Computed values

AuCu I (biaxially strained by +1.5% in the (001) plane) was studied in DFT-PBEsol, where its mean atomic volume equals 14.3 Å³/atom. Measurements on unstrained AuCu (P4/mmm) find a volume of 14.39 Å³/atom (diffraction).